{"formula": "RbSnF3", "sg": "P21/m", "xc": "DFT-HSE06", "theoretical band gap [eV]": 4.47}
{"formula": "Cs2WO4 (cesium tungstate)", "sg": "P-3m1", "xc": "DFT-HSE06", "theoretical band gap [eV]": 6.17}
{"formula": "Ag3AsS4 (silver thioarsenate)", "sg": "Pmn2_1", "xc": "DFT-HSE06", "theoretical band gap [eV]": 1.57}
{"formula": "ordered Ga0.5Al0.5N", "sg": "Pmc2_1", "xc": "DFT-PBE", "theoretical band gap [eV]": 2.84}
{"formula": "NbO2F (niobium dioxyfluoride)", "sg": "Amm2", "xc": "DFT-HSE06", "theoretical band gap [eV]": 3.22, "experimental value": "NbO2F (alloy, Pm-3m): band gap = 3.1 eV (diffuse reflectance)"}
{"formula": "Li2ZrF6 (lithium hexafluorozirconate)", "sg": "C2/c", "xc": "DD-r²SCANH with spin-orbit coupling", "theoretical band gap [eV]": 11.10}
{"formula": "Na3SbSe4", "sg": "P-43m", "xc": "DFT-HSE06", "theoretical band gap [eV]": 1.91}
{"formula": "K2CuNbSe4", "sg": "Fddd", "xc": "an optimally tuned hybrid with spin-orbit coupling", "theoretical band gap [eV]": 3.05}
{"formula": "cesium telluride (Cs2Te5)", "sg": "Cmcm", "xc": "DFT-HSE06", "theoretical band gap [eV]": 1.01}
{"formula": "TlCuHfSe3", "sg": "Cmcm", "xc": "DFT-HSE06", "theoretical band gap [eV]": 1.26}
{"formula": "silver yttrium tungsten oxide (AgYW2O8)", "sg": "P-1", "xc": "DFT-HSE06", "theoretical band gap [eV]": 3.00}
{"formula": "ZnSO4 (zinc sulfate)", "sg": "C222_1", "xc": "DFT-HSE06", "theoretical band gap [eV]": 6.54}
{"formula": "titanium tantalum nickel carbide (TiTa2Ni2C3)", "sg": "I4/mmm", "xc": "DFT-r2SCAN", "theoretical band gap [eV]": 0.00}
{"formula": "GaTeCl", "sg": "P3m1", "xc": "DFT-HSE06", "theoretical band gap [eV]": 2.72}
{"formula": "MnHg3O2F6", "sg": "R-3m", "xc": "r²SCAN+U+rVV10", "theoretical band gap [eV]": 1.25}
{"formula": "calcium titanium nitride (CaTiN2)", "sg": "I-42d", "xc": "DFT-HSE06", "theoretical band gap [eV]": 3.81}
{"formula": "ordered ZrI0.5Br1.5", "sg": "Pm", "xc": "DFT-HSE06", "theoretical band gap [eV]": 0.37}
{"formula": "cesium sodium gallium fluoride (Cs2NaGaF6)", "sg": "Fm-3m", "xc": "DFT-HSE06", "theoretical band gap [eV]": 8.48}
{"formula": "CuB6S3", "sg": "F4_132", "xc": "r²SCANh", "theoretical band gap [eV]": 1.81}
{"formula": "γ-lithium metaborate", "xc": "DD-r²SCANH", "theoretical band gap [eV]": 11.42, "experimental value": "LiBO2 (P21/c): optical gap = 7.56 eV (vacuum-UV transmission cutoff)"}
{"formula": "BiCs4SbCl12", "sg": "R-3m", "xc": "DFT-HSE06", "theoretical band gap [eV]": 1.04}
{"formula": "SrLiAsO4", "sg": "I-4", "xc": "DFT-r2SCAN", "theoretical band gap [eV]": 5.05}
{"formula": "B2 silver fluoride", "xc": "DFT-HSE06", "theoretical band gap [eV]": 1.39, "experimental value": "AgF (Fm-3m): band gap = 2.8 eV"}
{"formula": "lead iron rhenium oxide (Pb2FeReO6)", "sg": "P4/mmm", "xc": "r²SCAN+U", "theoretical band gap [eV]": 0.00}